{"compound": "tetragonal MgHfAs2", "space_group": "I-42d", "method": "HSE06@PBE", "calculated energy band gap [eV]": 1.84}
{"compound": "Ti3AgS3", "space_group": "P63/mmc", "system": "(0001) surface, 8.9 Å film", "method": "DFT-LDA", "calculated energy band gap [eV]": 0.00}
{"compound": "Hf2Zr2Se5S3", "system": "sheet", "method": "HSE06 hybrid DFT", "calculated energy band gap [eV]": 1.39}
{"compound": "TaNbW2Si8", "space_group": "P-1", "method": "WC", "calculated energy band gap [eV]": 0.00}
{"compound": "rhombohedral GeBiSbTe4", "space_group": "R3m", "system": "sheet, 1-layer slab", "method": "GLLB-SC", "calculated energy band gap [eV]": 1.55, "lab value": "bulk GeBiSbTe4 (trigonal, R-3m): band gap = 0.2 eV"}
{"compound": "monoclinic Ga3Se2S", "space_group": "Cm", "method": "HSE06@PBE", "calculated energy band gap [eV]": 1.73}
{"compound": "cubic cesium hexafluorosilicate (Cs2SiF6)", "space_group": "Fm-3m", "method": "DFT-LDA", "calculated energy band gap [eV]": 6.95}
{"compound": "rhombohedral Pb5SeTe4", "space_group": "R-3m", "system": "(11-20) surface plane, film thickness 6.8 Å", "method": "DFT (PBE)", "calculated energy band gap [eV]": 0.00}
{"compound": "orthorhombic tantalum pentoxide (Ta2O5)", "space_group": "Pmmn", "system": "(010) surface plane, film thickness 6.6 Å", "method": "HSE06@PBE", "calculated energy band gap [eV]": 3.74, "lab value": "Ta2O5 (phase not stated): band gap = 4.0 eV (n-type)"}
{"compound": "trigonal Co2IrAl3", "space_group": "P-3m1", "method": "DFT (PBEsol)", "calculated energy band gap [eV]": 0.00}
{"compound": "orthorhombic HfTiSn2O8", "space_group": "Imm2", "method": "DFT (PBEsol)", "calculated energy band gap [eV]": 1.94}
{"compound": "K2Au2GeSe4", "space_group": "Fddd", "method": "HSE06@PBE", "calculated energy band gap [eV]": 1.98}
{"compound": "In4Te3", "space_group": "R-3m", "system": "(10-11) surface, 3.7 Å film", "method": "DFT (PBEsol)", "calculated energy band gap [eV]": 0.00, "lab value": "bulk In4Te3 (In4Se3 type, orthorhombic, Pnnm): band gap = 0.48 eV (direct)"}
{"compound": "iron (Fe)", "system": "(111) film, roughly 8 Å in thickness, outermost Fe sites occupied by Co", "method": "WC", "calculated energy band gap [eV]": 0.00}
{"compound": "monoclinic Cu3Al2", "space_group": "C2/m", "system": "(100) surface plane, film thickness 10.6 Å", "method": "DFT (PBEsol)", "calculated energy band gap [eV]": 0.00, "lab value": "bulk Cu3Al2 (δ): band gap = 0 eV (metallic, no gap)"}
{"compound": "tetragonal ZnIn2", "space_group": "I4/mcm", "system": "(101) surface plane, film thickness 6.6 Å", "method": "DFT (PBE)", "calculated energy band gap [eV]": 0.00}
{"compound": "orthorhombic TiNbGe4", "space_group": "F222", "system": "(110) surface plane, film thickness 6.5 Å", "method": "DFT (PBE)", "calculated energy band gap [eV]": 0.00}
{"compound": "trigonal HfNbCrN3", "space_group": "P3m1", "system": "(11-20) surface plane, film thickness 4.8 Å", "method": "DFT (PBE)", "remark": "doubtful", "calculated energy band gap [eV]": 0.00}
{"compound": "rhombohedral NaCoOTe", "space_group": "R3m", "system": "(11-20) surface plane, film thickness 4.9 Å", "method": "r2SCAN meta-GGA", "remark": "doubtful: the cells may differ in a second way, such as a distortion that only some of them made, so their differences needn't come from the stated change", "calculated energy band gap [eV]": 0.33}
{"compound": "pyrite-type palladium diantimonide", "system": "(001) surface plane, film thickness 12.9 Å", "method": "vdW-DF-C09", "calculated energy band gap [eV]": 0.00, "lab value": "bulk PdSb2 (Pa-3): band gap = 0 eV (a metal, no gap)"}
{"compound": "monoclinic CuGaI4", "space_group": "C2/m", "system": "sheet, 3L", "method": "PBEsol+D3", "calculated energy band gap [eV]": 0.00}
{"compound": "InGaAl2O6", "space_group": "Cm", "method": "TPSS", "calculated energy band gap [eV]": 2.74}
{"compound": "HgCdSe2", "space_group": "P3m1", "system": "(11-20) surface, 8.8 Å film", "method": "HSEsol", "calculated energy band gap [eV]": 1.77}
{"compound": "monoclinic Ge4S2TeSe", "space_group": "Cm", "method": "DFT-LDA", "calculated energy band gap [eV]": 0.80}
{"compound": "rhombohedral PbSnSe2", "space_group": "R-3m", "system": "(11-20) surface plane, film thickness 8.5 Å", "method": "DFT (PBEsol)", "calculated energy band gap [eV]": 0.76}
{"compound": "rhombohedral InScO3", "space_group": "R3c", "method": "HSE06 hybrid DFT", "calculated energy band gap [eV]": 4.18}
{"compound": "Li4Cl3I", "space_group": "R-3m", "method": "LAK", "calculated energy band gap [eV]": 4.07}
{"compound": "trigonal MgZn3S4", "space_group": "P3m1", "system": "(11-20) surface plane, film thickness 7.7 Å", "method": "HSE06@PBE", "calculated energy band gap [eV]": 4.02, "lab value": "Zn0.75Mg0.25S (alloy, P63mc): band gap = 3.95 eV (film, 300 K, optical transmission)"}
{"compound": "rhombohedral NaInS2", "space_group": "R-3m", "system": "(11-20) surface plane, film thickness 7.6 Å", "method": "HSE06@PBE", "calculated energy band gap [eV]": 3.28, "lab value": "bulk NaInS2 (R-3m): band gap = 2.3 eV"}
{"compound": "orthorhombic ScTaGa2As2", "space_group": "F222", "method": "PBE+rVV10L", "calculated energy band gap [eV]": 0.00}
{"compound": "tetragonal silica (SiO2)", "space_group": "I-4", "system": "(110) surface plane, film thickness 12.5 Å", "method": "r2SCAN meta-GGA", "calculated energy band gap [eV]": 4.28, "lab value": "bulk SiO2 (phase not stated): band gap = 9.0 eV (indirect)"}
{"compound": "trigonal Ge5Si", "space_group": "P3m1", "system": "(11-20) surface plane, 6.1 Å slab, dangling bonds saturated with H", "method": "HSE06@PBE", "calculated energy band gap [eV]": 1.89}